Simulation summary

Task: estimate the r2SCAN result for Au₂Mg in Cmcm, No. 63.
Answer: theoretical energy gap 0.00 eV

Q: What does r2SCAN give for N₄Sr₄Zr in P1̄, No. 2?
A: The theoretical energy gap is 1.27 eV.

Q: What does r2SCAN give for NiZn₄ in I4/m, No. 87?
A: The theoretical energy gap is 0.00 eV.

Q: What does r²SCAN+rVV10 give for Sr4Ta2O9 in P-3c1?
A: The theoretical energy gap is 4.65 eV.
When Sr4Ta2O9 (cubic) is measured, the band gap is 4.81 eV (powder).

Task: estimate the r²SCANh result for Al₇Cu₁₆In₈S₁₆SbSe₁₆ in P1, No. 1 (nonmagnetic calculation).
Answer: theoretical energy gap 1.47 eV

Task: estimate the HSE06 result for CdSnTe₄Tl₂ in I4̄2m, No. 121.
Answer: theoretical energy gap 1.04 eV

Task: estimate the HSE06 result for HgCd2SeS2 in Cmc21.
Answer: theoretical energy gap 1.39 eV

Task: estimate the HSE06 result for olivine-type GeMg₂Se₄.
Answer: theoretical energy gap 2.39 eV
Experiment gives it a band gap of 2.02 eV (orthorhombic, single crystal).

Task: estimate the evGW0 result for GeN₃Sr₃ in R3̄, No. 148.
Answer: theoretical energy gap 0.97 eV

Q: What does r²SCAN+rVV10 give for wurtzite BeO in P63mc?
A: The theoretical energy gap is 8.54 eV.
Measurements on BeO (P63mc) find a band gap of 10.6 eV.

Task: estimate the DD-r²SCANH with spin-orbit coupling result for CN₂Zn in I4̄2d, No. 122.
Answer: theoretical energy gap 6.08 eV
When it is measured, the band gap is 4.32 eV (indirect gap).

Q: What does HSE06 give for N₄Ti₅ in P3̄m1, No. 164?
A: The theoretical energy gap is 0.00 eV.

Q: What does HSE06 give for S₃SeZn₄ in I4̄2m, No. 121?
A: The theoretical energy gap is 3.14 eV.

Q: What does r²SCANh give for O₃₂SiSn₁₆Ti₇ in I222, No. 23?
A: The theoretical energy gap is 1.89 eV.

Task: estimate the HSE06 result for ZnH₂C₄O₄ in C2/c, No. 15.
Answer: theoretical energy gap 4.69 eV

Task: estimate the HSE06 result for Cd₄Te₅Zn in R3m, No. 160.
Answer: theoretical energy gap 1.53 eV
In the lab, Cd0.8Zn0.2Te (alloy, F-43m) shows an optical gap of 1.57 eV (300 K, transmission cut-on energy, optical transmission).